Simulation summary

Task: estimate the PBE0@PBE result for a sheet of Bi2Te2S.
Answer: computed smallest direct gap 2.362 eV

Task: estimate the HSE06@PBE result for CdO6Sn2Zn (R3).
Answer: computed smallest direct gap 3.015 eV

Task: estimate the HSE03 result for Mo4S3Te5 (Cm) (-3.6% uniaxial strain along [010]).
Answer: computed smallest direct gap 1.135 eV

Task: estimate the hybrid DFT (HSE06) result for CdMgTe2 (I-42d).
Answer: computed smallest direct gap 2.393 eV

Task: estimate the hybrid DFT (HSE06) result for wurtzite HgS (P63mc) (started as wurtzite).
Answer: computed smallest direct gap 0.450 eV
When HgS (hexagonal, P3121) is measured, the band gap is 2.0 eV (300 K).

Q: What does HSE06@PBE give for Cl4Zr (P2/c) (-2% strain applied along the [100] axis)?
A: The computed smallest direct gap is 5.230 eV.

Task: estimate the HSE06@PBE result for PbSeTeZn (R3m).
Answer: computed smallest direct gap 1.929 eV

Q: What does PBE0 give for diaspore (AlHO2)?
A: The computed smallest direct gap is 8.458 eV.

Q: What does hybrid DFT (HSE06) give for 27R-SiC (R3m)?
A: The computed smallest direct gap is 4.205 eV.
Measurements on SiC (3C, F-43m) find a smallest direct gap of 6.0 eV (298 K).

Q: What does DFT (r2SCAN) give for Cd4SeTe3 (Cm) (biaxially strained by +1.2% in the (100) plane)?
A: The computed smallest direct gap is 0.927 eV.

Q: What does HSE06@PBE give for β-NaFeO2-type MgN2Si?
A: The computed smallest direct gap is 5.778 eV.
As measured, MgN2Si (Pna21) has a smallest direct gap of 6.35 eV (film, optical transmittance).

Task: estimate the GLLB-SC result for thortveitite-type In2Ge2O7 (C2/m) (at 5 GPa).
Answer: computed smallest direct gap 4.345 eV
As measured, In2Ge2O7 (C2/m) at ambient pressure has a band gap of 4.43 eV.

Task: estimate the PBE0@PBE result for MoSSe (P-3m1).
Answer: computed smallest direct gap 2.778 eV

Task: estimate the PW91 result for Br4CdHg (P-4m2).
Answer: computed smallest direct gap 1.676 eV

Q: What does r2SCAN+D3(BJ) give for O7Sc2Si2 (P2_1/m) (lattice fixed to that of Y2Si2O7)?
A: The computed smallest direct gap is 4.691 eV.

Q: What does DFT (PBEsol) give for AlCu2InO4 (Imm2) (biaxially strained by -1% in the (100) plane)?
A: The computed smallest direct gap is 1.196 eV.